Q: What does r2SCAN give for B2BaRh3 in No. 191 (-2% biaxial strain in the (0001) plane)?
A: The unit cell dimension a is 5.627 Å, the c lattice constant is 2.994 Å, the crystal density is 9.457 g/cm^3, the mean nearest-neighbour distance is 2.340 Å, the shortest Rh–neighbor distance in the first coordination shell is 2.209 Å and the maximum distance from Rh to its first-shell neighbors is 2.209 Å.

Task: estimate the r2SCAN result for AlBP2 in No. 160 (at 6 GPa).
Answer: unit cell dimension a 3.459 Å, c lattice constant 17.62 Å, crystal density 2.721 g/cm^3, mean nearest-neighbour distance 2.054 Å, shortest B–neighbor distance in the first coordination shell 1.949 Å and maximum distance from B to its first-shell neighbors 2.085 Å

Task: estimate the r2SCAN result for VNi in P21/m (-0.8% uniaxial strain along [010]).
Answer: unit cell dimension a 2.482 Å, b 4.115 Å, c lattice constant 4.549 Å, crystal density 7.850 g/cm^3, mean nearest-neighbour distance 2.430 Å and shortest V–neighbor distance in the first coordination shell 2.430 Å

Task: estimate the r2SCAN result for As2GaIn4P3 in No. 160.
Answer: unit cell dimension a 4.170 Å, c lattice constant 51.25 Å, crystal density 4.982 g/cm^3, mean nearest-neighbour distance 2.531 Å, shortest Ga–neighbor distance in the first coordination shell 2.448 Å and maximum distance from Ga to its first-shell neighbors 2.502 Å

As measured, NaO (P-62m) has a density of 2.55 g/cm³ (293 K).
Task: estimate the r2SCAN result for NaO in C2/m.
Answer: unit cell dimension a 6.476 Å, b 4.178 Å, c lattice constant 4.376 Å, crystal density 2.396 g/cm^3, mean nearest-neighbour distance 1.915 Å and average nearest-neighbor distance around Na (CN = 5) 2.321 Å

When AgTeTl (Pnma) is measured, a = 8.754, b = 4.854, c = 7.75 Å (diffraction, on the paper's own axes).
Task: estimate the r2SCAN result for AgTeTl in No. 62.
Answer: unit cell dimension a 8.782 Å, b 4.913 Å, c lattice constant 7.928 Å, crystal density 8.541 g/cm^3, mean nearest-neighbour distance 2.999 Å and closest interatomic contact involving silver 2.815 Å

Task: estimate the r2SCAN result for Al2C in P63/mmc.
Answer: unit cell dimension a 3.121 Å, c lattice constant 9.332 Å, crystal density 2.783 g/cm^3 and mean nearest-neighbour distance 2.072 Å

Q: What does rVV10 give for FI2KSn in No. 11?
A: The unit cell dimension a is 8.308 Å, the b is 4.555 Å, the c lattice constant is 9.047 Å, the crystal density is 4.449 g/cm^3, the mean nearest-neighbour distance is 2.684 Å and the conventional-cell β is 110.1 degrees.

Experiment gives V3Pd (Pm-3n) a = 4.828 Å (diffraction).
Task: estimate the r2SCAN result for A15 V3Pd in Pm-3n.
Answer: unit cell dimension a 4.781 Å, crystal density 7.879 g/cm^3 and mean nearest-neighbour distance 2.461 Å

Experimentally, BaCrF6 (R-3m) at ambient pressure has a = 7.328, c = 7.137 Å (diffraction).
Q: What does r2SCAN give for BaCrF6 in No. 166 (at 4 GPa)?
A: The unit cell dimension a is 7.219 Å, the c lattice constant is 6.969 Å, the crystal density is 4.804 g/cm^3, the mean nearest-neighbour distance is 1.928 Å, the shortest F–neighbor distance in the first coordination shell is 1.817 Å and the maximum distance from F to its first-shell neighbors is 1.817 Å.

Task: estimate the PBEsol result for FeMn4 in I4/m (at 12 GPa).
Answer: unit cell dimension a 5.443 Å, c lattice constant 3.387 Å, crystal density 9.120 g/cm^3, mean nearest-neighbour distance 2.391 Å, shortest Mn–neighbor distance in the first coordination shell 2.384 Å and maximum distance from Mn to its first-shell neighbors 2.459 Å

Task: estimate the r2SCAN result for barium zincate in No. 63 (+2% biaxial strain in the (010) plane).
Answer: unit cell dimension a 3.547 Å, b 11.81 Å, c lattice constant 6.065 Å, crystal density 6.135 g/cm^3, mean nearest-neighbour distance 2.186 Å and shortest Zn–neighbor distance in the first coordination shell 1.976 Å

Q: What does HSE06 give for BeCd2O3 in No. 44 (-0.8% biaxial strain in the (001) plane)?
A: The unit cell dimension a is 3.144 Å, the b is 9.763 Å, the c lattice constant is 4.806 Å, the crystal density is 6.344 g/cm^3, the mean nearest-neighbour distance is 1.832 Å and the shortest O–neighbor distance in the first coordination shell is 1.614 Å.

Task: estimate the r2SCAN result for Ge2PbTe3 in No. 8 (+1% biaxial strain in the (001) plane).
Answer: unit cell dimension a 7.449 Å, b 13.13 Å, c lattice constant 4.529 Å, crystal density 6.449 g/cm^3, mean nearest-neighbour distance 2.850 Å and shortest Te–neighbor distance in the first coordination shell 2.785 Å

Task: estimate the PBEsol result for Ba2CaSr in No. 47.
Answer: unit cell dimension a 4.744 Å, b 6.559 Å, c lattice constant 6.572 Å, crystal density 3.267 g/cm^3 and mean nearest-neighbour distance 4.047 Å

Task: estimate the HSE06 result for As2GeRb2 in No. 72.
Answer: unit cell dimension a 7.364 Å, b 13.96 Å, c lattice constant 6.626 Å, crystal density 3.836 g/cm^3, mean nearest-neighbour distance 2.907 Å and average nearest-neighbor distance around Rb (CN = 10) 3.726 Å